With AM05, we obtain for Ba6FeCoC8 (P-1) (remark: doubtful: it includes the strain energy of another functional's geometry) an E_f of 0.10 eV per atom.
Calculations on Ti3SbO2 (P-3m1, trigonal) with r2SCAN yield an a of 3.082 angstrom, a unit cell dimension c of 9.371 angstrom, a crystal density of 6.404 g cm⁻³, an average nearest-neighbor distance of 2.264 angstrom, a distance from oxygen to the closest atom in its first coordination shell of 2.115 angstrom and a d_max from O to its first coordination shell of 2.159 angstrom.
With r2SCAN, we obtain for Co2Pt2NiAl (C2/m) (+3% uniaxial strain along [001]) (remark: doubtful: the cells may be in different spin or electronic states, so their differences needn't come from the stated change) an electronic density of states near the Fermi level (within about 0.2 eV) of 0.851 states/eV per atom, a spin polarization near E_F of -62.37 % and a largest atomic spin magnetic moment of 1.896 μB.
Calculations on B2 CoGa (Pm-3m, cubic) (at 20 gigapascals) with WC yield an electronic density of states near the Fermi level (within about 0.2 eV) of 0.627 states/eV per atom and an average v_F of 2.821 10⁵ m/s.
Calculations on MnRhNi6 (Fmmm) with r2SCAN yield an electronic density of states near the Fermi level (within about 0.2 eV) of 0.786 states/eV per atom, a spin polarization near E_F of -54.30 % and a largest atomic spin magnetic moment of 3.646 μB.
Calculations on Mn2Co3Ga (Cmmm, orthorhombic) with PET-OMat-S (machine-learned potential) yield an incompressibility of 199 GPa.
Calculations on BaSnO3 (R-3) with mBEEF yield an atomic volume of 16.4 Å3/atom. Experimentally, BaSnO3 (Pm-3m) has a volume of 13.87 Å³/atom (diffraction).
With HSE06+BSE, we obtain for magnesium zirconium trioxide (Amm2, orthorhombic) a median photon energy hν for optical transitions of 7.569 eV.
Calculations on MnBAsO (Pmc2_1, orthorhombic) (at 6 gigapascals) with PBEsol yield a calculated VBM–CBM gap of 0.00 eV.
With LDA, we obtain for BaCdGeS4 (P21/m) a calculated VBM–CBM gap of 1.63 eV. Experiment gives BaCdGeS4 (orthorhombic, Fdd2) a band gap of 2.58 eV.
Calculations on Mg4SnSiO8 (P3m1, trigonal) with PBEsol yield an absorption edge at α = 10 μm⁻¹ of 3.895 eV, a reflectance at 589 nm of 9.826 %, a refractive index n (λ = 589 nm) of 1.913, an imaginary part of the refractive index at 589 nm of 0.000, a refractive index n (λ = 193 nm) of 2.115 and an imaginary part of the refractive index at 193 nm of 0.164.
With PBEsol, we obtain for Au2Ni2TeO6 (C2/m) (on the lattice of Ag2Ni2TeO6) an average nearest-neighbor distance of 2.050 angstrom and an average nearest-neighbor distance at the 4-coordinate Au site of 2.386 angstrom.
Calculations on Ba3RuFe2S9 (P-3m1) with r2SCAN (remark: doubtful: it includes the strain energy of another functional's geometry) yield an E_f of -1.07 eV per atom.
Calculations on zinc diphosphide (R3m, rhombohedral) (under biaxial strain of -0.5% in the (11-20) plane) with r2SCAN yield an atomic volume of 15.8 Å3/atom. When unstrained ZnP2 (P41212) is measured, the volume is 19.99 Å³/atom (diffraction).
With r2SCAN, we obtain for hexagonal uranium disilicide (remark: doubtful: the cell isn't fully relaxed) an atomic volume of 18.1 Å3/atom. Experiment gives it a volume of 20.08 Å³/atom (diffraction).
With PBEsol, we obtain for CaIrO3-type aluminum(III) oxide (Cmcm, orthorhombic) (at 1.5 gigapascals) an atomic volume of 8.1 Å3/atom. When Al2O3 (R-3c) at ambient pressure is measured, the volume is 8.50 Å³/atom (diffraction).
With rev-vdW-DF2, we obtain for Ta5WCo4 (P4/mmm, tetragonal) (at 3 gigapascals) a calculated VBM–CBM gap of 0.00 eV.
With HSE06, we obtain for AlIn2GaP3Sb (Pm, monoclinic) an atomic volume of 25.1 Å3/atom.
With PBEsol, we obtain for RbCuFeTe2 (I-4m2, tetragonal) (remark: not the ground state) an atomic volume of 25.9 Å3/atom.
With r2SCAN, we obtain for Hf3SnO8 (P-4m2, tetragonal) an atomic volume of 11.1 Å3/atom.
With PBEsol, we obtain for Na2PtS2 (Immm, orthorhombic) (-0.8% strain applied along the [010] axis) a hole effective mass (harmonic mean over directions) of 1.083 m_e, a strain energy of 0.358 meV per atom and a uniaxial normal stress (compression negative) of -0.581 GPa.
Calculations on Mn4Co3Fe (P4/mmm, tetragonal) with r2SCAN (remark: doubtful) yield an electronic density of states near the Fermi level (within about 0.2 eV) of 0.685 states/eV per atom, a spin polarization near E_F of 80.30 %, a VRH shear modulus G of 100.9 GPa, a Hill-averaged Young's modulus of 250.8 GPa, a C11 of 257.7 GPa and a C12 of 114.3 GPa.
Calculations on InCr4NiSe8 (F-43m) (+0.75% uniaxial strain along [001]) with PBEsol (remark: doubtful) yield an electronic density of states near the Fermi level (within about 0.4 eV) of 0.412 states/eV per atom, a spin polarization near E_F of 67.83 %, a largest atomic spin magnetic moment of 2.842 μB, a strain energy of 0.228 meV per atom and a uniaxial normal stress (compression negative) of 0.482 GPa.
Calculations on CaGaNO (Pca21) with r2SCAN (remark: doubtful) yield a hole effective mass (harmonic mean over directions) of 1.255 m_e.
With HSE06, we obtain for Al7As4Sb3 (R3) (+2.4% uniaxial strain along [0001]) a calculated direct band gap of 2.172 eV, a hole effective mass (harmonic mean over directions) of 0.237 m_e, a strain energy of 5.364 meV per atom and a uniaxial normal stress (compression negative) of 2.808 GPa.
Calculations on hcp Co (P63/mmc) with WC yield a net spin moment of 1.57 μB per atom. When Co (P63/mmc) is measured, the saturation moment per atom is 1.7 μB (hcp).
Calculations on Zr4SnSe6Te4 (P3m1, trigonal) with LDA yield an electronic density of states near the Fermi level (within about 0.4 eV) of 0.251 states/eV per atom.
With PET-MAD-S 1.6 (machine-learned potential), we obtain for SrCaIrRh3 (R3m, rhombohedral) (under biaxial strain of +3% in the (11-20) plane) an atomic volume of 18.9 Å3/atom.
With HSE06, we obtain for SrMgZnF6 (P312, trigonal) an a of 5.306 angstrom, a unit cell dimension c of 5.211 angstrom, a crystal density of 3.808 g cm⁻³, an average nearest-neighbor distance of 2.047 angstrom, a distance from magnesium to the closest atom in its first coordination shell of 1.990 angstrom and a d_max from Mg to its first coordination shell of 1.990 angstrom.
Calculations on NbNi6Si (P4/mmm, tetragonal) with r2SCAN yield an E_f of -0.33 eV per atom.
With PBEsol+D3, we obtain for Zn2SSe (R3m, rhombohedral) (at 1.5 gigapascals) a calculated VBM–CBM gap of 1.67 eV.
Calculations on BaMg2Si2O7 (C2/c, monoclinic) (under biaxial strain of +1.5% in the (001) plane) with rigid-ion Morse (force field) yield a lowest Γ-point phonon frequency excluding acoustic modes (imaginary reported as negative) of 52.46 cm^-1.